1. CdLi2GeO4 in #31, Hg_Cd, substituted fraction x = 1/4: r²SCAN threshold energy for strong absorption (10 per micrometer) 3.608 eV, reflectivity R(λ = 589 nm) 10.22 %, n at 589 nm 1.940, extinction coefficient at 589 nm 0.000, n at 193 nm 1.745, extinction coefficient at 193 nm 0.425
2. MnCuCs2I2Cl4 in #69: GGA-PBEsol net magnetization 0.40 μB/atom
3. BaN3Cl (010) surface in #11, 6.7-Å-thick slab: BEEF-vdW calculated VBM–CBM gap 3.94 eV
4. NiIrCaP2 in #119, As_P, substituted fraction x = 1/10: GGA-PBEsol substitution energy E_sub 0.67 eV
5. AlV2Ti2N3 in #194: r²SCAN formation enthalpy -1.41 eV per atom
6. TiSe2 in R-3m: N12 calculated VBM–CBM gap 0.00 eV [lab value: TiSe2 (1T, normal (undistorted) phase, P-3m1): band gap 0.08 eV (single crystal, ARPES)]
7. SnPbZn2Te4 in #10: GGA-PBEsol density ρ 7.423 g/cm3, mean NN distance 2.931 angstrom, lattice parameter along the a axis 7.323 angstrom, cell parameter along the b axis 4.210 angstrom, lattice parameter c 7.437 angstrom, conventional unit cell angle β 109.3 deg
8. LaBrI2 (010) surface in #11, 11.4-Å-thick slab: GGA-PBEsol calculated Eg (direct) 2.297 eV
9. Al2GeSe (110) surface in #122, 4.1-Å-thick slab: HSE CBM depth below vacuum 3.57 eV
10. AuGaSe2 in Pna21, (010) surface, 12.8 Å film: r²SCAN CBM depth below vacuum 3.77 eV
11. BaO2 in Cmce: r²SCAN lattice parameter along the a axis 13.58 angstrom, cell parameter along the b axis 8.139 angstrom, lattice parameter c 7.658 angstrom
12. ScPt2Sn in P63/mmc, neutral O interstitial, 32-atom cell, from the pure elements: MACE-MPA-0 (machine-learned potential) energy of formation -1.65 eV
13. In2PdPtTi2 in #187, Zn_In (next to 3 Pd, 2 Pt and 6 Ti), substituted fraction x = 1/12: N12 (remark: doubtful: it includes the strain energy of another functional's geometry) substitution energy E_sub 0.05 eV
14. Rb6AsBi in #187: optB88-vdW density of electronic states g(E) within roughly 0.4 eV on either side of the Fermi level 0.877 states/eV per atom
15. Sc2Au3Ag in P4mm, (110) surface, 9.9 Å film: PET-OMAD-S (machine-learned potential) surface energy γ 1.15 J/m2
16. Hg3ZnPd4La2 in #21: MACE-MPA-0 (machine-learned potential) atomic volume 22.2 Å3/atom
17. AlO in Immm: r²SCAN atomic volume 12.5 Å3/atom
18. rock-salt MnN in Fm-3m, Pb substituting for Mn, 1 in 16: GGA-PBEsol (remark: not the ground state) substitution energy E_sub 5.86 eV
19. NaBa3Ru2O9 in P-3m1: rev-vdW-DF2 density of electronic states g(E) within roughly 0.4 eV on either side of the Fermi level 0.625 states/eV per atom
20. TlRuF6 (11-20) surface in #166, 11.5-Å-thick slab: r²SCAN (remark: doubtful: it includes the strain energy of another functional's geometry) surface energy γ 0.10 J/m2
21. Al2Sc3YN6 in #10, V_Sc⁰ (site 2 of 2), periodic cell with 24 atoms: PBEsol+SOC (remark: doubtful) total spin magnetic moment of the cell 0.356 μB, highest spin magnetic moment among all atomic sites 0.035 μB
22. In8Ag in #139: GGA-PBEsol lowest optical phonon frequency at Γ (imaginary shown as negative) 27.81 1/cm
23. Sc3ZrSn2N2 in P3m1: DFT-LDA density of electronic states g(E) within roughly 0.4 eV on either side of the Fermi level 0.391 states/eV per atom
24. Al4CuCoRu2, (110) film, ~8 Å thick, outermost Al replaced by Ag: r²SCAN (remark: doubtful) E_vac − EF 4.46 eV
25. PtTe2 (platinum ditelluride) in #186, sheet, thickness 1 layer: rev-vdW-DF2 CBM depth below vacuum 4.03 eV
26. BiIrSc (110) surface in #216, 11.3-Å-thick slab: r²SCAN E_vac − EF 3.97 eV
27. SrHf14Si9 in C2/m, middle pair: HSE (remark: doubtful: it includes the strain energy of another functional's geometry) energy change ΔE on forming the pair from isolated defects 0.057 eV
28. L12 Pd3V, Mo_V, substituted fraction x = 1/8: GGA-PBEsol density of electronic states g(E) within roughly 0.4 eV on either side of the Fermi level 0.991 states/eV per atom, spin polarization near EF 74.87 %, total spin magnetic moment of the cell 10.48 μB, highest spin magnetic moment among all atomic sites 1.474 μB
29. Ru6NbHf5 (001) surface in #71, 6.8-Å-thick slab: GGA-PBEsol surface energy γ 2.42 J/m2
30. Y3O in #182, V_Y⁰, periodic cell with 24 atoms: DFT-LDA density of electronic states g(E) within roughly 0.4 eV on either side of the Fermi level 1.165 states/eV per atom
31. Cd2GeAs4 in Pnma, Ga substituting for Ge, 1 in 4: r²SCAN+rVV10+SOC (remark: doubtful: the k-points may have missed a band edge, or a crossing of bands) calculated widest DOS gap near the Fermi level EF 0.543 eV
32. ZnSbI in #15, Ag_Zn, substituted fraction x = 1/10: DFT-LDA calculated energy gap between occupied and unoccupied states 0.000 eV